1. monoclinic Sc6Ni2N [P2_1/c]: DFT (r2SCAN) volume 18.0 Å³/atom
2. tetragonal PbTiO3 [P4mm]: DFT (PBEsol) volume 12.7 Å³/atom [experiment: volume 12.62 Å³/atom (298 K, diffraction)]
3. monoclinic Sn2Te5 [C2/m]: DFT (r2SCAN) volume 33.2 Å³/atom
4. tetragonal Zn2TlSb2 [I4cm]: DFT (r2SCAN) volume 26.3 Å³/atom
5. tetragonal TaNbO4 [I4_1/a]: DFT (r2SCAN) volume 11.8 Å³/atom
6. cubic Mg5Pd10Si16 [F-43m]: DFT (r2SCAN) volume 16.1 Å³/atom [experiment: volume 16.09 Å³/atom (diffraction)]
7. monoclinic Zr8ON2 [C2/m]: DFT (r2SCAN) volume 17.6 Å³/atom
8. Zn2SiS4 [I-4]: B3LYP volume 21.4 Å³/atom
9. MgRuF6 [R-3]: DFT (r2SCAN) volume 12.5 Å³/atom
10. CuAlTeSe [Cc]: r²SCAN+rVV10 volume 24.1 Å³/atom
11. Ba3Sn4Bi [Cmc21]: r²SCAN+rVV10 volume 35.2 Å³/atom
12. orthorhombic AgSn4 [Ccce]: DFT (r2SCAN) volume 25.7 Å³/atom
13. orthorhombic CaMn2O4 [Pbcm]: DFT (r2SCAN) volume 10.8 Å³/atom [experiment: volume 10.91 Å³/atom (300 K, diffraction)]
14. spinel LiTi2O4: DFT (r2SCAN) volume 10.5 Å³/atom [experiment: volume 10.55 Å³/atom (diffraction)]
15. orthorhombic LiGd4CuO8 [Cmmm]: DFT (r2SCAN) volume 12.7 Å³/atom
16. orthorhombic Sc2SeS2 [Immm]: r²SCAN+rVV10 volume 22.5 Å³/atom
17. tetragonal BeGeSb2 [I-42d]: r²SCAN+rVV10 volume 25.1 Å³/atom
18. monoclinic Cs3ErF6 [C2/m]: r²SCAN+rVV10 volume 22.9 Å³/atom
19. monoclinic Sr2PdHg [P2_1/m]: r²SCAN+rVV10 volume 29.8 Å³/atom
20. trigonal Sm6Ge3Se14 [P3]: r²SCAN+rVV10 volume 24.9 Å³/atom
21. orthorhombic MgCo2Tc2O8 [Imm2]: r²SCAN+U volume 10.8 Å³/atom
22. tetragonal Li2GaBS4 [I-4]: r²SCAN+rVV10 volume 17.2 Å³/atom
23. Bi3TeSe6 [P21/m]: r²SCAN+rVV10 volume 30.3 Å³/atom
24. ullmannite-type PdSbS [P2_13]: DFT (PBEsol) volume 19.5 Å³/atom
25. tetragonal Ca2PtO4 [I4/mmm]: DFT (r2SCAN) volume 12.9 Å³/atom
26. tetragonal CdZn4Se5 [I-4m2]: HSEsol volume 23.4 Å³/atom
27. ScInSe3 [Cmc21]: r²SCAN+rVV10 volume 25.6 Å³/atom
28. orthorhombic Nb4GeC2 [Cmcm]: DFT (r2SCAN) volume 13.9 Å³/atom
29. MgV4Ru5 [P4/mmm]: DFT (r2SCAN) volume 13.7 Å³/atom
30. cubic Mg2Ge3O8 [P4_332]: DFT (r2SCAN) volume 10.8 Å³/atom
31. orthorhombic BaNiGe [Pnma]: r²SCAN+rVV10 volume 24.7 Å³/atom [experiment: volume 25.03 Å³/atom (293 K, diffraction)]
32. LaNi2In2 [P4/nmm]: DFT (r2SCAN) volume 20.6 Å³/atom